First-principles data

According to DFT (PBEsol), a (112̄0)-oriented surface of ScInAlN₃ (scandium indium aluminum nitride) (P3m1) (4.7 Å thin film) has an average nearest-neighbor distance of 2.084 Å, a film thickness (nucleus to nucleus) of 3.429 Å and a shortest nearest-neighbor distance of 1.945 Å. Experimentally, Cr (Im-3m) has a volume of 11.99 Å³/atom (diffraction). At the DFT (PBE) level, bcc Cr (remark: doubtful) shows a mean atomic volume of 12 A^3/atom.